Simulation summary

Crystal	Symmetry	Functional	Remark	Result	experiment
TbMoO4Cl	C2/m	r²SCAN	4f levels left out	pressure coefficient of the band gap dE_g/dP 4.9 meV/GPa; calculated hydrostatic deformation potential of the gap (dE_g/dlnV) -0.39 eV; calculated rate of change of the minimum vertical gap with the natural logarithm of volume -1.05 eV; bulk modulus 79.4 GPa	-
Cu6Hg3As4S12	R3	r²SCAN	-	pressure coefficient of the band gap dE_g/dP 54.5 meV/GPa; calculated hydrostatic deformation potential of the gap (dE_g/dlnV) -3.33 eV; calculated rate of change of the minimum vertical gap with the natural logarithm of volume -3.33 eV; bulk modulus 61.1 GPa	-
GaV4Te4Se4	F-43m	r²SCAN	-	pressure coefficient of the band gap dE_g/dP 9.2 meV/GPa; calculated hydrostatic deformation potential of the gap (dE_g/dlnV) -0.48 eV; d ln M/d ln V 0.47; bulk modulus 52.2 GPa	-
Sr2PdSn2O8	C2/m	r²SCAN	-	pressure coefficient of the band gap dE_g/dP 14.7 meV/GPa; calculated hydrostatic deformation potential of the gap (dE_g/dlnV) -1.63 eV; calculated rate of change of the minimum vertical gap with the natural logarithm of volume -1.59 eV; bulk modulus 111 GPa	-
CaHo2S4	Pnma	r²SCAN	4f levels left out	pressure coefficient of the band gap dE_g/dP -47.7 meV/GPa; calculated hydrostatic deformation potential of the gap (dE_g/dlnV) 3.27 eV; calculated rate of change of the minimum vertical gap with the natural logarithm of volume 3.27 eV; bulk modulus 68.7 GPa	-
alpha-quartz-type FePO4	P3121	r2SCAN+U	-	pressure coefficient of the band gap dE_g/dP 11.9 meV/GPa; calculated hydrostatic deformation potential of the gap (dE_g/dlnV) -0.30 eV; calculated rate of change of the minimum vertical gap with the natural logarithm of volume -0.30 eV; d ln M/d ln V 0.00; bulk modulus 25.2 GPa	bulk modulus 24.2 GPa (high-pressure neutron powder diffraction)
BaCaZnF6	Imma	r²SCAN	-	pressure coefficient of the band gap dE_g/dP 32.4 meV/GPa; calculated hydrostatic deformation potential of the gap (dE_g/dlnV) -2.37 eV; calculated rate of change of the minimum vertical gap with the natural logarithm of volume -2.59 eV; bulk modulus 73.0 GPa	-
La3NiGaS7	P6_3	r²SCAN	-	pressure coefficient of the band gap dE_g/dP -39.7 meV/GPa; calculated hydrostatic deformation potential of the gap (dE_g/dlnV) 2.26 eV; calculated rate of change of the minimum vertical gap with the natural logarithm of volume 1.00 eV; d ln M/d ln V 0.17; bulk modulus 57.0 GPa	-
KDyMo2O8	Pbcn	r²SCAN	4f levels left out	pressure coefficient of the band gap dE_g/dP -2.2 meV/GPa; calculated hydrostatic deformation potential of the gap (dE_g/dlnV) 0.07 eV; calculated rate of change of the minimum vertical gap with the natural logarithm of volume 0.07 eV; bulk modulus 31.0 GPa	-
Na3Co2SbO6	C2/m	r2SCAN+U	-	pressure coefficient of the band gap dE_g/dP 21.4 meV/GPa; calculated hydrostatic deformation potential of the gap (dE_g/dlnV) -2.37 eV; calculated rate of change of the minimum vertical gap with the natural logarithm of volume -2.11 eV; d ln M/d ln V 0.00; bulk modulus 111 GPa	-
LiSr3SbO6	R-3c	r²SCAN	-	pressure coefficient of the band gap dE_g/dP 66.0 meV/GPa; calculated hydrostatic deformation potential of the gap (dE_g/dlnV) -6.53 eV; calculated rate of change of the minimum vertical gap with the natural logarithm of volume -7.16 eV; bulk modulus 98.9 GPa	-
PtS2	R-3m	r2SCAN+rVV10	-	pressure coefficient of the band gap dE_g/dP -157 meV/GPa; calculated hydrostatic deformation potential of the gap (dE_g/dlnV) 5.19 eV; calculated rate of change of the minimum vertical gap with the natural logarithm of volume 2.75 eV; bulk modulus 33.1 GPa	-